| compound | symmetry | case | measured | method | remark | result |
|---|---|---|---|---|---|---|
| BiAsSe<sub>2</sub>Te | P2<sub>1</sub>/m | pressurized to 3 GPa | - | HSE06+D3(BJ) | - | atomic volume 25 Å³/atom |
| Ru<sub>2</sub>TbB<sub>2</sub> | I4/mmm | uniaxially strained by -1.5% along [110], zero transverse strain | - | GGA-PBEsol | - | total magnetic moment per atom 1.2 μ_B/atom |
| HgRh<sub>2</sub>Ca<sub>2</sub> | Immm | - | - | r²SCAN | - | formation energy per atom -0.5 eV per atom |
| CuGeNO | Pmc2<sub>1</sub> | - | - | r2SCAN+D3(BJ)-ATM | - | average high-frequency dielectric constant 5.178; directionally averaged long-wavelength refractive index 2.276 |
| AuIn2Sn | I-4m2 | - | - | HSE06 | - | calculated E<sub>g</sub> 0.0 eV |
| Mg<sub>5</sub>SrN<sub>2</sub>Sb<sub>2</sub> | I4/mmm | - | - | SCAN | - | formation energy per atom -0.7 eV per atom |
| Ga<sub>2</sub>SSe<sub>2</sub> | Imm2 | - | - | TASK | - | m<sub>h</sub>* (harmonic average over directions) 1.176 m0 |
| LiNbO3-type magnesium titanate | - | - | - | r²SCAN | - | m<sub>h</sub>* (harmonic average over directions) 1.980 m0 |
| Bi4O7 | P-1 | - | band gap 1.82 eV (powder, UV-vis diffuse reflectance) | r2SCAN+D3(BJ) | - | calculated E<sub>g</sub> (direct) 1.656 eV |
| TaCrSiC3 | P3m1 | - | - | LDA | - | near-Fermi-level density of states (DOS, window half-width ≈ 0.2 eV) 0.479 states/eV per atom; spin polarisation near the Fermi level 38.54 %; largest on-site spin moment 1.559 Bohr magnetons |
| B19 RhMo | - | strained +3% in shear between [100] and [001] | - | r²SCAN | - | average nearest-neighbor distance ⟨d<sub>NN</sub>⟩ 2.672 Å; minimum first-shell distance around Mo 2.652 Å; longest Mo bond length in the first coordination shell 2.862 Å |
| Sr3SSe2 | P-3m1 | -0.5% uniaxial strain along [1-100] | - | GGA-PBEsol | - | elastic strain energy 0.149 meV atom⁻¹; stress along the uniaxial loading direction (positive for tension) -0.333 GPa |
| Au<sub>5</sub>La | P6/mmm | - | - | PET-OMat-S (machine-learned potential) | - | single-crystal elastic constant C44 12.73 GPa; isotropic Poisson ratio (VRH) 0.410; speed of sound (longitudinal, polycrystalline) 3.026 km s⁻¹; shear sound speed (polycrystalline) 1.183 km s⁻¹; Debye characteristic temperature from elastic data 143.6 K |
| Zn<sub>3</sub>Cd<sub>3</sub>SeTe<sub>5</sub> | P3m1 | +1% uniaxial deformation along [0001] | - | r2SCANh | - | calculated E<sub>g</sub> (direct) 1.234 eV |
| In<sub>3</sub>Pd<sub>2</sub> | P-3m1 | -1.2% uniaxial deformation along [0001] | - | MACE-MPA-0 (machine-learned potential) | without LO-TO splitting | highest optical phonon frequency at Γ 181 cm^-1 |
| Ge<sub>4</sub>Sn<sub>2</sub>S<sub>4</sub>TeSe | Cm | (001) in-plane biaxial strain of -0.5% | - | GGA-PBEsol | - | lowest zone-center optical phonon frequency (negative if imaginary) 39.18 cm^-1 |
| K2MgGeSe4 | I-42m | +3.6% biaxial strain in the (110) plane | - | LDA | - | atomic volume 26 Å³/atom |
| ordered In<sub>0.25</sub>Ga<sub>0.5</sub>Al<sub>0.25</sub>Sb<sub>0.5</sub>As<sub>0.5</sub> | Cm | -1% uniaxial deformation along [001] | - | HSE06 | without LO-TO splitting | highest optical phonon frequency at Γ 344 cm^-1 |
| In<sub>2</sub>RhAu | P4/mmm | - | - | LDA | - | formation energy per atom -0.2 eV per atom |
| CdZn<sub>2</sub>TeO<sub>6</sub> | R3 | - | - | r²SCAN | - | lowest zone-center optical phonon frequency (negative if imaginary) 93.95 cm^-1; average high-frequency dielectric constant 4.255; directionally averaged long-wavelength refractive index 2.063 |
| PbCu<sub>2</sub>BeTe<sub>4</sub> | I-4 | - | - | GGA-PBEsol | - | atomic volume 27 Å³/atom |
| ZnAu<sub>2</sub>Cu | P4/mmm | - | - | HSE06 | - | calculated E<sub>g</sub> 0.0 eV |
| Nb<sub>3</sub>HfN<sub>4</sub> | Pmm2 | - | - | r²SCAN | - | room-temperature resistivity 40 μΩ-cm |
| nickel oxide (NiO) | Cmcm | - | - | HSE06 | - | total magnetic moment per atom 0.0 μ_B/atom |